When trigonal Al3NPAs (space group P3m1) (-1% biaxial strain parallel to (0001)) is calculated with PBEsol, the E(ε) − E(0) is 1.882 meV atom⁻¹ and the half-trace of the in-plane stress tensor (compression negative) is -1.592 GPa.
Measurements on Nd2CuO4 (I4/mmm) find a volume of 13.45 Å³/atom (20 K, diffraction). When tetragonal Nd2CuO4 (space group I4/mmm) is calculated with PET-OMat-S (machine-learned potential), the mean atomic volume is 14 A^3/atom.
When hexagonal BaLa2Zr (space group P-6m2) is calculated with PET-OMat-S (machine-learned potential), the bulk modulus B is 22 GPa.
We ran PBEsol on monoclinic Na2CuF4 (space group P21/c) (-0.75% biaxial strain parallel to (100)) (remark: doubtful) and found that its me* is 4.26 m0.
When monoclinic Hf3NbN4 (space group C2/c) is calculated with r²SCAN, the DOS near EF (about ±0.4 eV) is 0.302 states/eV per atom.
When Zr5SSe9 (space group P3m1) is calculated with PET-OMAD-S (machine-learned potential) (remark: doubtful: it includes the strain energy of another functional's geometry), the E_form is -1.4 eV/atom.
When monoclinic Fe2As3O10 (space group P21/m) is calculated with PBE+U, the highest spin moment of any atom is 4.090 μB.
When LuTaO4 (space group P-4m2) is calculated with PBE (remark: doubtful), the me* is 0.70 m0.
When trigonal W3NbS2Se6 (space group P3m1) is calculated with PBE+D3(BJ), the DOS near EF (about ±0.4 eV) is 0.205 states/eV per atom.
Experiment gives ZrTiO4 (alloy, Pbcn) a band gap of 3.65 eV (diffuse reflectance at room temperature). We ran GW (G₀W₀@PBEsol) on orthorhombic ZrTiO4 (space group Cmmm) and found that its theoretical lowest direct bandgap is 3.799 eV.
When a nanosheet of Sc4Se3Te3 is calculated with HSE06, the theoretical VBM–CBM gap is 1.3 eV.
We ran PET-OMat-S (machine-learned potential) on RuNbO4 (space group Cmmm) (remark: without LO-TO splitting) and found that its highest Γ-point phonon frequency is 643 1/cm.
When Mn2STe (space group P3m1) (on the lattice of Cd2STe) is calculated with PW91 (remark: doubtful), the DOS near EF (about ±0.2 eV) is 0.263 states/eV per atom and the spin polarisation near the Fermi level is -39.88 %.
When monoclinic FeNiAs6 (space group C2/m) is calculated with PBE, the total magnetic moment per atom is 0.0 μ_B/atom.
We ran SevenNet-l3i5 (machine-learned potential) on tetragonal SrCaZr2O6 (space group P4/mmm) and found that its mean atomic volume is 15 A^3/atom.
We ran PBEsol on CdBe2N2 (space group P-3m1) and found that its static dielectric constant ε0 is 27.
When a nanosheet of As (in-plane uniaxial ε = +1%, ⊥ shortest lattice translation) is calculated with PBEsol, the ionisation energy is 4.1 eV.
We ran PBE on tetragonal LaBiAl2O6 (space group P4/mmm) and found that its bulk modulus B is 191 GPa.
We ran MACE-MPA-0 (machine-learned potential) on In3AlO6 (space group R3) (+2.4% biaxial strain in the (0001) plane) and found that its mean atomic volume is 12 A^3/atom.
We ran LDA on hexagonal MnFeGe2 (space group P6/mmm) (-0.5% biaxial strain parallel to (0001)) and found that its mean atomic volume is 14 A^3/atom.
We ran PBE0@PBE on SrSnBr4 (space group P4/nmm) (at 2 GPa) and found that its theoretical VBM–CBM gap is 4.0 eV.
We ran PBE on a sheet of Ge2SSe (remark: without LO-TO splitting) and found that its highest Γ-point phonon frequency is 302 1/cm.
When tetragonal BaFBr (space group P4/nmm) (same cell size and shape as BaFCl) is calculated with r²SCAN, the me* is 0.47 m0.
As measured, unstrained CdSe (phase not stated) has an electron mass of 0.13 m_e (4 K). When CdSe (space group P63mc) (on the lattice of CdS) is calculated with PBEsol, the me* is 0.07 m0.
We ran SevenNet-0 (machine-learned potential) on monoclinic ScInN2 (space group C2/m) (remark: without LO-TO splitting) and found that its highest Γ-point phonon frequency is 554 1/cm.
We ran PBE0 on tetragonal PbTiO3 (+1.6% biaxial strain parallel to (110)) and found that its theoretical lowest direct bandgap is 4.511 eV.
We ran r²SCAN on rhombohedral Na4CrPtF12 (space group R-3m) (remark: doubtful: it includes the strain energy of another functional's geometry) and found that its E_form is -2.5 eV/atom.
When rhombohedral InGaZnO4 (space group R3m) (+1.2% biaxial strain parallel to (0001)) is calculated with SevenNet-l3i5 (machine-learned potential), the E(ε) − E(0) is 2.532 meV atom⁻¹ and the half-trace of the in-plane stress tensor (compression negative) is 2.709 GPa.
We ran PBEsol on monoclinic In3GaAl2Sb6 (space group Cm) (+1.6% biaxial strain parallel to (100)) and found that its unit cell dimension a is 14.79 angstrom, its b is 4.556 angstrom, its unit-cell parameter c is 12.85 angstrom, its ρ is 5.107 g/cm3, its average nearest-neighbor distance is 2.713 angstrom and its minimum first-shell distance around Ga is 2.659 angstrom.
When monoclinic HgZnS2 (space group P2) (uniaxial strain ε = -1.2% along [001]) is calculated with PBE, the me* is 0.13 m0.
We ran HSE06@PBE on cubic CsO4Cl (space group F-43m) and found that its theoretical lowest direct bandgap is 7.223 eV.
We ran MACE-MPA-0 (machine-learned potential) on rhombohedral SrSn2As2 (space group R-3m) (+1.6% biaxial strain parallel to (0001)) and found that its E(ε) − E(0) is 2.982 meV atom⁻¹ and its half-trace of the in-plane stress tensor (compression negative) is 1.045 GPa.